Simulation summary

With PBEsol, we obtain for cubic LiIrAl₂ (Fm3̄m, cubic) (constrained to the LiIrGa₂ lattice) a N(E) within ~0.2 eV of EF of 0.392 states/eV per atom, a ⟨vF⟩ of 7.762 10⁵ m/s, a Voigt–Reuss–Hill shear modulus of 65.33 GPa, an aggregate Young's modulus Y (VRH) of 169.1 GPa, an elastic modulus C11 of 177.6 GPa and an elastic modulus C12 of 116.3 GPa.
With PW91, we obtain for orthorhombic Al₄P₃As (Amm2, orthorhombic) ((001)-plane biaxial strain: -2.4%) a total energy per atom referenced to zero strain of 9.985 meV per atom and an average in-plane stress (tensile positive) of -3.201 GPa.
With LDA, we obtain for tetragonal InSnTe₂ (P4/mmm, tetragonal) ((001)-plane biaxial strain: -1%) a ⟨vF⟩ of 6.270 10⁵ m/s, a total energy per atom referenced to zero strain of 1.923 meV per atom and an average in-plane stress (tensile positive) of -0.978 GPa.
Calculations on trigonal TaNbC (P3m1, trigonal) ((101̄0)-plane biaxial strain: +4.5%) with rSCAN (remark: doubtful: the k-mesh, or the interpolation on it, may be too coarse) yield a N(E) within ~0.2 eV of EF of 0.280 states/eV per atom.
Calculations on triclinic CuMnO₂ (P1̄, triclinic) (at 1.5 GPa) with mBJ yield a maximum site-projected spin moment of 3.552 μ_B. As measured, CuMnO2 (triclinic low-temperature crednerite (C-1 setting), P-1) at ambient pressure has an ordered moment of 3.03 μB (for Mn, 4 K, neutron powder diffraction).
With PET-OMat-S (machine-learned potential), we obtain for orthorhombic Ti₂NbVSi₈ (Pmm2, orthorhombic) an enthalpy of formation of -0.46 eV/atom.
Calculations on orthorhombic GeSiO₄ (Cmmm, orthorhombic) (+2% [100] uniaxial strain) with PET-OMat-S+D3(BJ) (machine-learned potential) yield a volume per atom of 8.8 A^3/atom.
Calculations on tetragonal TiNbN₂ (I4₁/amd, tetragonal) with PBEsol yield an enthalpy of formation of -1.80 eV/atom.
Calculations on tetragonal GeO₂ with PBE yield a volume per atom of 9.9 A^3/atom. Measurements on it find a volume of 9.26 Å³/atom (diffraction).
With r2SCAN, we obtain for orthorhombic CsNO (Amm2, orthorhombic) a lattice parameter along the a axis of 3.653 angstrom, a b of 5.239 angstrom, a length of lattice vector c of 6.568 angstrom, a mass per unit volume of 4.304 g/cm^3 and an average nearest-neighbor distance ⟨dNN⟩ of 1.890 angstrom.
With PBEsol, we obtain for orthorhombic Ta₃VO₁₀ (Amm2, orthorhombic) ((001)-plane biaxial strain: -0.8%) (remark: doubtful) a harmonic mean of the directional hole effective masses of 2.825 mₑ.
With PBE, we obtain for rhombohedral CdZnSn₂O₆ (R3, rhombohedral) a volume per atom of 12.7 A^3/atom.